Calculated properties

According to QSGW with the vertex, Hg4MoO5 [P2/c] has a quasiparticle band gap from QSGW including vertex corrections of 2.47 eV and a minimum vertical gap Eg,dir at the vertex-corrected QSGW level of 2.83 eV.
At the QSGW with the vertex level, zinc-blende gallium arsenide shows a quasiparticle band gap from QSGW including vertex corrections of 1.72 eV and a minimum vertical gap Eg,dir at the vertex-corrected QSGW level of 1.72 eV. Experiment gives it a band gap of 1.42 eV (298 K, direct) and a band gap of 1.42 eV (cubic, direct).
According to QSGW with the vertex, Ca3Mg2O2N2 [R-3m] has a quasiparticle band gap from QSGW including vertex corrections of 4.88 eV and a minimum vertical gap Eg,dir at the vertex-corrected QSGW level of 4.88 eV.
According to QSGW with the vertex, cubic strontium hafnate [Pm-3m] has a quasiparticle band gap from QSGW including vertex corrections of 6.94 eV and a minimum vertical gap Eg,dir at the vertex-corrected QSGW level of 7.26 eV. Measurements on SrHfO3 (Pm-3m) find a band gap of 6.1 eV (cubic perovskite). Measurements on SrHfO3 (Pnma) find a band gap of 6.1 eV (film, spectroscopic ellipsometry).